RhCu5 [Cmmm, #65] | DFT-PBEsol | volume: 11.8 Å³ per atom
SnPtS2Te2 [Imm2] | DFT-r2SCAN | volume: 26.7 Å³ per atom
TaWMo2 [Imm2, #44] | DFT-r2SCAN | volume: 16.2 Å³ per atom
inverse perovskite Ba3PbO [Pm-3m, #221] | SevenNet-0 (machine-learned potential) | volume: 34.3 Å³ per atom [measured: volume 32.54 Å³/atom (diffraction)]
CsNaPH [P3m1, #156] | DFT-r2SCAN | volume: 27.6 Å³ per atom
Pb2GeTeSe2 [C2/m, #12] | PET-OMAD-S (machine-learned potential) | volume: 27.5 Å³ per atom
Sr2Ca2SiGe [Imma, #74] | DFT-r2SCAN | volume: 31.5 Å³ per atom
HfTi3Cr2Ir2 [I4mm, #107] | DFT-r2SCAN | volume: 14.8 Å³ per atom
Ag2GeS3 [Cc] | DFT-HSE06 | volume: 22.5 Å³ per atom [measured: Ag2GeS3 (Cmc21): volume 22.06 Å³/atom (diffraction)]
CsIBr [Cm, #8] | DFT-r2SCAN | volume: 53.3 Å³ per atom
Ac4Cd4AsP3O4 [I4mm] | DFT-PBEsol | volume: 20.7 Å³ per atom
zinc molybdate [P21/c, #14] | PET-OMAD-S (machine-learned potential) | volume: 26.1 Å³ per atom [measured: ZnMoO4 (P-1): volume 14.27 Å³/atom (diffraction)]
SrSnS2 [Pmn21, #31] | DFT-PBEsol | volume: 25.5 Å³ per atom
NaBeP [P4/nmm, #129] | PET-OMat-S (machine-learned potential) | volume: 15.9 Å³ per atom
HfNb2Ge [Cmcm, #63] | PET-OMat-S (machine-learned potential) | volume: 18.5 Å³ per atom
BaPtIn2 [P21/m, #11] | SevenNet-l3i5 (machine-learned potential) | volume: 28.1 Å³ per atom
BeCd3TeSe3 [R3m, #160] | DFT-r2SCAN | volume: 27.0 Å³ per atom
CrIr2Rh [I-4m2, #119] | MACE-MPA-0 (machine-learned potential) | volume: 13.9 Å³ per atom
NbNi2Te2Se [P21/m, #11] | rVV10 | volume: 22.2 Å³ per atom
Ti6MoW3Rh2 [I4mm, #107] | DFT-r2SCAN | volume: 15.5 Å³ per atom
FePdNi [P-6m2] | MACE-MPA-0 (machine-learned potential) | volume: 13.1 Å³ per atom
In6NSbP2As2 [Cm, #8] | PET-MAD-S 1.6 (machine-learned potential) | volume: 26.0 Å³ per atom
Ga8P2As4BiSb [I-42m, #121] | DFT-r2SCAN | volume: 23.8 Å³ per atom
germanium(IV) sulfide [Fdd2, #43] | DFT-HSE06 | volume: 28.9 Å³ per atom [measured: volume 24.82 Å³/atom (diffraction)]